DFT results

Calculations on Hg₂SnGeAs₄ (I4̄, tetragonal) with PBEsol yield a formation energy per atom of 0.02 eV per atom. Calculations on Hf₄GaGe (P4/mbm, tetragonal) (2:2 superlattice) with r²SCAN yield a volume per atom of 19.3 Å³/atom. With r²SCAN, we obtain for FeNiCo6Al4 (Pmmm) (1 + 1 superlattice) (remark: doubtful: it includes the strain energy of another functional's geometry) a formation energy per atom of -0.37 eV per atom. With r²SCAN, we obtain for ordered Ba₀.₅Sr₀.₅O (P3̄m1, trigonal) (2:2 superlattice) a volume per atom of 18.7 Å³/atom. With SOGGA, we obtain for Ti₂MgZnGa₂ (P6̄m2, hexagonal) (1:1 superlattice) a formation energy per atom of -0.27 eV per atom. With TASK, we obtain for tin disulfide (I4̄2d, tetragonal) an orientationally averaged effective hole mass (harmonic average) of 0.917 m₀. Calculations on wurtzite gallium phosphide with GFN1-xTB (tight binding) yield a c44 of 32.16 GPa, a Poisson's ratio (Hill) of 0.262, an empirically predicted hardness HV of 5.910 GPa, a longitudinal sound velocity vl (polycrystalline) of 5.717 km s⁻¹, a speed of sound (shear waves, polycrystal) of 3.248 km s⁻¹ and a θD from elastic constants of 380.6 K. In the lab, GaP (F-43m) shows a Poisson's ratio of 0.31 (single crystal), a longitudinal speed of sound of 6.32 km/s (298 K), a transverse speed of sound of 3.75 km/s and a Debye temperature of 446 K (300 K). In the lab, GaP (sphalerite, F-43m) shows a Vickers hardness of 940 kgf/mm², or 9.22 GPa (50 g load, square pyramid). Calculations on Nb₂Cu (I4/mcm, tetragonal) with LAK yield a near-Fermi-level density of states (DOS, window half-width ≈ 0.4 eV) of 0.875 states/eV per atom. With PBEsol, we obtain for IrGe (P63/mmc) a bulk modulus of 210 GPa. With PBEsol, we obtain for ZrTaC₂ (P3̄m1, trigonal) (3:3 superlattice) a volume per atom of 11.8 Å³/atom. Calculations on FePtNi₂ (I4̄m2, tetragonal) with r²SCAN yield a cell parameter a of 3.670 angstrom, a unit-cell edge length c of 7.277 angstrom, a calculated density of 12.48 g/cm³, a mean nearest-neighbor separation of 2.584 angstrom and a mean separation ⟨d⟩ between iron and its 12 closest neighbors of 2.588 angstrom. With MACE-MPA-0 (machine-learned potential), we obtain for Cu₂As₂SeS (P2₁/c, monoclinic) (2:2 superlattice) a bulk modulus of 55 GPa. With WC, we obtain for Ti3Sb (Cmcm) a volume per atom of 17.1 Å³/atom. In experiments on Ti3Sb (Pm-3n), the volume is 17.76 Å³/atom (diffraction). Calculations on CuAlTe2 (I-42d) with PBEsol yield an orientationally averaged effective hole mass (harmonic average) of 0.245 m₀. With PBEsol, we obtain for RhCo₄ (C2/m, monoclinic) a near-Fermi-level density of states (DOS, window half-width ≈ 0.4 eV) of 1.332 states/eV per atom, a spin polarisation near the Fermi level of -35.79 % and a maximum spin magnetic moment on a single atom of 1.680 μ_B. Calculations on Ca₂Mg₂TaNbN₆ (C2, monoclinic) (1:1 superlattice) with HSE06 yield a volume per atom of 13.9 Å³/atom. With SevenNet-0 (machine-learned potential), we obtain for Pb2SeS (R-3m) (1 + 1 superlattice) a bulk modulus of 46 GPa. With SevenNet-l3i5 (machine-learned potential), we obtain for La₂NiCuAs₂ (P6̄m2, hexagonal) a volume per atom of 21.2 Å³/atom. Calculations on TaMoV₂C₂ (Pm, monoclinic) with r²SCAN yield a volume per atom of 12.0 Å³/atom. With HSE06+D3, we obtain for a nanosheet of LaFI₂ (180°-twisted bilayer, I-on-F stacking) a cell parameter a of 4.288 angstrom, a mean nearest-neighbor separation of 2.899 angstrom, a vertical height h between the lowest and highest atoms of 12.45 angstrom and a distance between the centres of the two layers of 8.013 angstrom. Calculations on alpha-AgGaO2 (R-3m) with HSE06 (remark: doubtful) yield an orientationally averaged effective hole mass (harmonic average) of 0.691 m₀. With LDA, we obtain for MgZnC (P4/nmm) (1 + 1 superlattice) (remark: doubtful: the cell is unstable against strain in DFT) a shear modulus (VRH average) of 49.79 GPa, a modulus of elasticity (Hill average) of 132.6 GPa and a Poisson's ratio (Hill) of 0.332. Calculations on ScAlTe2 (P-6m2) (2 + 2 superlattice) with HSE06 yield a formation energy per atom of -0.78 eV per atom. With PBEsol, we obtain for LiPdAu (Imma, orthorhombic) (1:1 superlattice) a formation energy per atom of -0.28 eV per atom. With SCAN+rVV10, we obtain for CeCuOS (P4/nmm, tetragonal) a magnetic moment per atom of 0.25 μB per atom. With r²SCAN, we obtain for Y₈ON (P1̄, triclinic) (2:2 superlattice) a near-Fermi-level density of states (DOS, window half-width ≈ 0.4 eV) of 1.260 states/eV per atom. With PBEsol, we obtain for TiNbPt2Si2 (P21/c) (2 + 2 superlattice) a volume per atom of 14.8 Å³/atom. Calculations on BaCdBiH (P4/nmm, tetragonal) with r²SCAN yield a formation energy per atom of -0.64 eV per atom. Calculations on CrCoCuIn (P4/nmm, tetragonal) (1:1 superlattice) with BEEF-vdW yield a volume per atom of 14.6 Å³/atom. Calculations on ordered Ta₀.₅Nb₀.₅Mo₄ (P4/m, tetragonal) (1:1 superlattice) with r²SCAN yield a calculated density of 10.74 g/cm³, a mean nearest-neighbor separation of 2.741 angstrom, a cell parameter a of 7.121 angstrom, a unit-cell edge length c of 3.174 angstrom, a mean separation ⟨d⟩ between tantalum and its 8 closest neighbors of 2.775 angstrom and a mean separation ⟨d⟩ between niobium and its 8 closest neighbors of 2.774 angstrom. With EAM (force field), we obtain for Ag₂CuNi (Cmmm, orthorhombic) (1:1 superlattice) a bulk modulus of 113 GPa. Calculations on ZrNbC (P3̄m1, trigonal) (2:2 superlattice) with PET-OMat-S (machine-learned potential) yield a shear modulus (VRH average) of 55.82 GPa, a modulus of elasticity (Hill average) of 150.5 GPa, a c11 of 311.9 GPa, a c12 of 92.89 GPa, a c13 of 91.02 GPa and a c33 of 310.9 GPa.